DFT results

Calculations on tetragonal Sb4AlNAs4 in I-4, tetragonal (uniaxial strain ε = +0.5% along [110]) with TASK (remark: doubtful: the gap is so narrow that the bands may be crossed or inverted) yield a calculated E_gap of 0.11 eV. Experimentally, unstrained BaO (rocksalt, Fm-3m) has a band gap of 4.0 eV. Calculations on NiAs-type barium oxide ((10-10) plane strained biaxially by +1%) with B3PW91 yield a calculated E_gap of 4.19 eV. Calculations on monoclinic La2NSeF in C2/m, monoclinic with HSE yield a calculated E_gap of 3.02 eV. Calculations on monoclinic SnGeO4 in P21/c, monoclinic with r²SCAN yield a cell volume per atom of 9.8 Å^3/atom. With SOGGA11, we obtain for orthorhombic Pd6In3Mg2Ga in Cmmm, orthorhombic an electronic DOS in a window of about ±0.4 eV centered on the Fermi energy of 0.401 states/eV per atom. With MACE-MPA-0 (machine-learned potential), we obtain for In2Ge2S7 in Fd-3m an elastic modulus C11 of 97.12 GPa, an elastic modulus C12 of 44.05 GPa and an elastic modulus C44 of -2.29 GPa. Calculations on rhombohedral SbB4P3As2 in R3m, rhombohedral (at a pressure of 6 GPa) with GGA-PBEsol yield a softest optical mode frequency at q = 0 (negative if unstable) of 45.00 cm⁻¹. As measured, unstrained Nb3Au (Pm-3n) has a volume of 17.73 Å³/atom (diffraction). With GGA-PBEsol, we obtain for A15 Nb3Au ((111) plane strained biaxially by +1.5%) a cell volume per atom of 17.5 Å^3/atom. With EAM (force field), we obtain for PtAu4 in I4/m (-1.5% biaxial strain in the (100) plane) a strain-induced change in total energy of 3.542 meV per atom and an avg. in-plane stress (+ = tension) of -2.259 GPa. With HSE, we obtain for rhombohedral Ga4AlBN6 in R3, rhombohedral (at a pressure of 2 GPa) a calculated E_gap of 4.17 eV. With HSE, we obtain for tetragonal KHCl2 in I4/mcm, tetragonal a calculated E_gap of 6.94 eV. With HSE, we obtain for trigonal InGa3P3Sb in P3m1, trigonal an enthalpy of formation of -0.33 eV per atom.